Computed values

At the DFT-r2SCAN level, Mg2ZnN2 (I4/mmm) (-3.6% biaxial strain in the (100) plane) shows a volume per atom of 11 Å3/atom.
According to PET-OMAD-S (machine-learned potential), MoSi2-type Au2Al (I4/mmm) (+1% biaxial strain in the (110) plane) has a volume per atom of 16 Å3/atom.
According to SCAN+rVV10, PdPt3Al8 (Pm-3m) has a volume per atom of 17 Å3/atom.
According to DFT-PBEsol, monoclinic AgNb$_{3}$O$_{8}$ (C2/c) has a volume per atom of 12 Å3/atom. In the lab, AgNb3O8 (Ibam) shows a volume of 11.16 Å³/atom (diffraction).
At the DFT-HSE06 level, trigonal SrCaLi$_{2}$Sn$_{2}$ (P-3m1) shows a volume per atom of 27 Å3/atom.
At the DFT-PBEsol level, WZ AlAs shows a volume per atom of 23 Å3/atom. Experiment gives AlAs (F-43m) a volume of 22.67 Å³/atom (diffraction).
According to DFT-PBEsol, RhPtNi2Cu4 (Fmm2) has a volume per atom of 12 Å3/atom.
At the MACE-MPA-0 (machine-learned potential) level, Al2CO (P-4m2) (+1.5% biaxial strain in the (001) plane) shows a volume per atom of 11 Å3/atom.
According to PET-OMAD-S (machine-learned potential), BaZnO2 (R-3m) has a volume per atom of 22 Å3/atom. Experimentally, BaZnO2 (P3121) has a volume of 17.00 Å³/atom (diffraction).
According to DFT-HSE06, rhombohedral LuNiCuZn (R3m) has a volume per atom of 16 Å3/atom.
At the TPSSh level, h-MgO (P6$_{3}$/mmc) (-0.75% biaxial strain parallel to (11-20)) shows a volume per atom of 11 Å3/atom. In experiments on unstrained MgO (Fm-3m), the volume is 9.34 Å³/atom (296 K, diffraction).
At the SevenNet-l3i5 (machine-learned potential) level, monoclinic Pb$_{6}$Bi$_{3}$IBr$_{2}$ (C2/m) shows a volume per atom of 37 Å3/atom.
At the rVV10 level, monoclinic KSnBrI$_{2}$ (P2$_{1}$/m) shows a volume per atom of 38 Å3/atom.
At the HSE03 level, chalcopyrite ZnSiP$_{2}$ (I-42d) shows a volume per atom of 19 Å3/atom.
According to PET-OMat-S (machine-learned potential), cubic SrMg$_{4}$Sc (F-43m) has a volume per atom of 27 Å3/atom.
According to vdW-DF-C09, orthorhombic MgRuGa (Pmmm) (+1.6% biaxial strain parallel to (100)) has a volume per atom of 19 Å3/atom.